MACE-MPA-0 (machine-learned potential) gives Fe5Pt2Ni4Ag (space group Pmm2) (remark: without LO-TO splitting) a highest optical phonon frequency at Γ of 242 1/cm.
GGA-PBEsol gives TiCu (space group P-6m2) ((0001) in-plane biaxial strain of -0.8%) (remark: without LO-TO splitting) a highest optical phonon frequency at Γ of 254 1/cm.
In the lab, unstrained Cu2O (cuprite, Pn-3m) shows a highest zone-centre phonon of 605 cm⁻¹ (single crystal, infrared reflectance with Kramers-Kronig transformation). MACE-MPA-0+D3(BJ) (machine-learned potential) predicts that cuprite Cu2O ([001] axis strained uniaxially by -0.75%) (remark: without LO-TO splitting) has a highest optical phonon frequency at Γ of 634 1/cm.
As measured, unstrained Mg (hcp, P63/mmc) has a highest zone-centre phonon of 7.23 THz (290 K, Γ3+ mode, from force-constant fit to measured phonon data). PET-OMAD-S (machine-learned potential) gives hcp Mg (space group P6_3/mmc) ((0001) in-plane biaxial strain of +1%) (remark: without LO-TO splitting) a highest optical phonon frequency at Γ of 250 1/cm.
GGA-PBE gives LaRu2Si2 (space group I4/mmm) (remark: without LO-TO splitting) a highest optical phonon frequency at Γ of 384 1/cm.
SevenNet-0+D3(BJ) (machine-learned potential) gives HfSi6C7 (space group R3m) (remark: without LO-TO splitting) a highest optical phonon frequency at Γ of 871 1/cm.
r²SCAN predicts that InGaN2 (space group P3m1) (remark: without LO-TO splitting) has a highest optical phonon frequency at Γ of 661 1/cm.
GGA-PBE gives Ca2OsH6 (space group Fm-3m) (-1% biaxial strain in the (110) plane) (remark: without LO-TO splitting) a highest optical phonon frequency at Γ of 1924 1/cm.
GFN1-xTB (tight binding) gives Ga2PAs (space group R3m) (in the In2PAs lattice) (remark: without LO-TO splitting) a highest optical phonon frequency at Γ of 235 1/cm.
PET-OMat-S (machine-learned potential) predicts that Pt2PdNiSi4 (space group Pm) (remark: without LO-TO splitting) has a highest optical phonon frequency at Γ of 412 1/cm.
GGA-PBEsol gives Ca3ZrTi2O9 (space group P4/mmm) (remark: without LO-TO splitting) a highest optical phonon frequency at Γ of 835 1/cm.
PET-OMat-S (machine-learned potential) predicts that AlGaBi2 (space group P3m1) (remark: without LO-TO splitting) has a highest optical phonon frequency at Γ of 263 1/cm.
GGA-PBEsol gives Au2Pb (space group Fd-3m) ((110) in-plane biaxial strain of +2.4%) (remark: without LO-TO splitting) a highest optical phonon frequency at Γ of 180 1/cm.
GGA-PBEsol predicts that RbTl2Bi (space group Fm-3m) (remark: without LO-TO splitting) has a highest optical phonon frequency at Γ of 101 1/cm.
SevenNet-l3i5 (machine-learned potential) gives CoCu (space group Cm) (remark: without LO-TO splitting) a highest optical phonon frequency at Γ of 284 1/cm.
PET-OMat-S (machine-learned potential) predicts that BNbC2 (space group P3m1) (remark: without LO-TO splitting) has a highest optical phonon frequency at Γ of 726 1/cm.
GGA-PBE predicts that MgZnCl4 (space group Cmmm) (remark: without LO-TO splitting) has a highest optical phonon frequency at Γ of 318 1/cm.
PW91 predicts that Na3LiBr4 (space group P-43m) (remark: without LO-TO splitting) has a highest optical phonon frequency at Γ of 272 1/cm.
LDA predicts that TiN (remark: without LO-TO splitting) has a highest optical phonon frequency at Γ of 552 1/cm.
In experiments on WSi2 (I4/mmm), the highest zone-centre phonon is 450 cm⁻¹ (film, Raman scattering). PET-OMat-S (machine-learned potential) predicts that WSi2 (space group P4/mmm) (remark: without LO-TO splitting) has a highest optical phonon frequency at Γ of 488 1/cm.
PET-OMat-S (machine-learned potential) gives Re3Co3Pt2 (space group Amm2) (remark: without LO-TO splitting) a highest optical phonon frequency at Γ of 221 1/cm.
MACE-MPA-0 (machine-learned potential) predicts that Ca2NbPbO6 (space group P4/mmm) (remark: without LO-TO splitting) has a highest optical phonon frequency at Γ of 675 1/cm.
Measurements on Si0.5Ge0.5 (diamond-type random alloy, Fd-3m) find a highest zone-centre phonon of 490 cm⁻¹ (film, 300 K, Raman scattering). r²SCAN predicts that zinc-blende SiGe (space group F-43m) (+5.4% shear strain between [110] and [001]) (remark: without LO-TO splitting) has a highest optical phonon frequency at Γ of 425 1/cm.
GGA-PBE predicts that ScPb2SbO6 (space group Fm-3m) (remark: without LO-TO splitting) has a highest optical phonon frequency at Γ of 755 1/cm.